MnFe2Pd3 (P4/mmm), +1.5% shear strain between [001] and [100] / PET-OMat-S (machine-learned potential) / ΔE vs. the undeformed cell: 0.881 meV atom⁻¹ / shear component of the stress tensor: 1.317 GPa
PdTe2 (P-3m1) / DFT (PBE) (remark: without LO-TO splitting) / ω_max(Γ): 175 1/cm
Ag2CrFeO4 (C2, monoclinic) / PBE+U / net magnetic moment μ: 0.08 μB per atom
2H-GaP, +0.8% isotropic strain within the (10-10) plane / DFT (PBEsol) / atomic volume: 20.8 Å³/atom [experimental value: unstrained GaP (F-43m): volume 20.24 Å³/atom (diffraction)]
AlC (P63/mmc, hexagonal) / MACE-MPA-0 (machine-learned potential) / softest optical mode frequency at q = 0 (negative if unstable): 129.3 1/cm
Hf (Fm-3m, cubic) / DFT (r2SCAN) / C44: 72.43 GPa
Cd2SSe (Cm, monoclinic), Cm chemical order, 50% hetero-pairs / Stillinger-Weber (force field) / total energy with respect to the Cm configuration with 44% unlike-atom pairs: -0.738 meV atom⁻¹
SmYO2F2 (R3m) / SevenNet-0 (machine-learned potential) / compression modulus: 119 GPa
InAlGaAs3 (Cm, monoclinic) / DFT (LDA) / atomic volume: 24.0 Å³/atom
HfGeSi2O8 (P3m1, trigonal), under 3 GPa / DFT (PBEsol) / me*: 0.63 mₑ
ZrCl4 (P2/c), -3% uniaxial strain along [100] / DFT (LDA) (remark: doubtful) / hole eff. mass (directional harmonic avg.): 1.781 mₑ
HfZr2Nb2N5 (R3m, rhombohedral) / PET-MAD-S 1.6 (machine-learned potential) / C44: 159.1 GPa / polycrystalline Poisson's ratio ν (Hill average): 0.281 / polycrystalline longitudinal sound velocity: 6.521 km/s / speed of sound (shear waves, polycrystal): 3.596 km/s / elastic Debye temperature θD: 527.8 K
MnFePtNi (Pmmm, orthorhombic), -2.4% isotropic strain within the (001) plane / DFT (LDA) / computed band-gap energy: 0.00 eV
Mg2YCP (P4mm, tetragonal) / DFT (r2SCAN) / atomic volume: 18.3 Å³/atom
rock-salt LaTe (Fm-3m), -0.75% biaxial strain in the (110) plane / DFT (r2SCAN) / density of states within about 0.2 eV of the Fermi energy: 0.674 states/eV per atom / mean Fermi speed: 6.645 10⁵ m/s / ΔE vs. the undeformed cell: 1.122 meV atom⁻¹ / direction-averaged in-plane stress σip (positive for tension): -0.697 GPa
Sr2ZrSnO6 (I4/m, tetragonal) / DFT (PBEsol) / a-axis length: 5.720 Å / lattice constant c: 8.258 Å / crystallographic density Dx: 5.915 g cm⁻³ / mean nearest-neighbour distance: 2.169 Å / minimum distance from Sn to its nearest neighbors: 2.058 Å / maximum distance from Sn to its first-shell neighbors: 2.062 Å
CsCl-type LiAg (Pm-3m, cubic) / PW91 / density of states within about 0.2 eV of the Fermi energy: 0.296 states/eV per atom
AuCuPb4Sn4 (C2, monoclinic) / DFT (PBEsol) / atomic volume: 25.7 Å³/atom
WTa3Se2Te6 (P3m1, trigonal) / DFT (LDA) (remark: doubtful) / density of states within about 0.4 eV of the Fermi energy: 0.617 states/eV per atom
Sn5Ge11 (Pm, monoclinic) / hybrid DFT (HSE06) (remark: doubtful: the step to a band edge, which was taken from another method's bands, may not hold here) / computed band-gap energy: 0.00 eV
BaCaYTaO6 (F-43m, cubic) / WC / computed direct band gap: 3.352 eV
MoSTe (P3m1), +1% biaxial strain in the (0001) plane / PBE+rVV10L / density of states within about 0.4 eV of the Fermi energy: 0.119 states/eV per atom
NbTaCSi (R3m, rhombohedral), under 5 GPa / DFT (r2SCAN) / computed band-gap energy: 0.00 eV
Cs3ScCl6 (Fm-3m) / DFT (PBEsol) / atomic volume: 36.0 Å³/atom [experimental value: volume 34.44 Å³/atom (293 K, diffraction)]